Calculated properties

crystal & symmetry & case & functional & result & observed \\
\hline
LaGdO2 & R-3m & neutral O vacancy, O-rich & r²SCAN & formation energy E$_f$ 6.72 eV & - \\
LaAu7Zn5 & Imm2 & - & r²SCAN & average formation energy E$_f$ for a vacancy set 0.52 eV & - \\
weberite-type Sm$_3$NbO$_7$ & Cmcm & - & r²SCAN & calculated density 7.16 g/cc; signed distance to the hull of all other phases (positive above) 12 meV atom⁻¹ & - \\
Ag(C$_4$H$_6$N$_2$S)(NO$_3$) & P2$_1$/c & - & HSE06 & theoretical VBM–CBM gap 4.04 eV & - \\
half-Heusler MgCuBi & F-43m & - & r²SCAN & modulus of rigidity 34 GPa; Young's modulus 87 GPa & - \\
β-bismuth fluoride & - & - & r²SCAN+rVV10 & formation energy -2.67 eV/atom & formation enthalpy = -899.6 kJ/mol (solution calorimetry) \\
Cs3Hg2MnCl9 & R-3m & - & r²SCAN+rVV10 & modulus of rigidity 9 GPa; Young's modulus 24 GPa & - \\
Ti$_3$Ga$_3$Al$_2$ & Pmmm & - & r²SCAN & calculated density 5.42 g/cc; signed distance to the hull of all other phases (positive above) 27 meV atom⁻¹; cohesion energy 4.19 eV/atom; D(E$_F$) 0.49 per eV per atom & - \\
CuGa$_5$Se$_8$ & C2 & - & r²SCAN+rVV10 & atomic volume 23.5 Å^3/atom & - \\
CrGe2 & P6222 & - & PBEsol & calculated density 8.11 g/cc; signed distance to the hull of all other phases (positive above) 74 meV atom⁻¹ & - \\
Al$_2$SnS$_4$ & Cccm & - & r²SCAN+rVV10 & formation energy -1.02 eV/atom & - \\
BaGaSiH & P3m1 & - & r²SCAN & atomic volume 20.8 Å^3/atom & volume = 21.11 Å³/atom (diffraction) \\
Ni(C2H3N)2Br2·4H2O & P21/c & - & r²SCAN+rVV10 & formation energy -0.57 eV/atom & - \\
Ag3Sb & Pmmn & - & r²SCAN & bulk elastic modulus 84 GPa & - \\
LaTa3O9 & Cmcm & (100) surface & r²SCAN+rVV10 & surface energy per unit area 0.86 J/m² & - \\
LuGaO$_3$ & P6$_3$cm & start: r²SCAN & GW (G0W0 from r²SCAN) & theoretical VBM–CBM gap 5.21 eV & - \\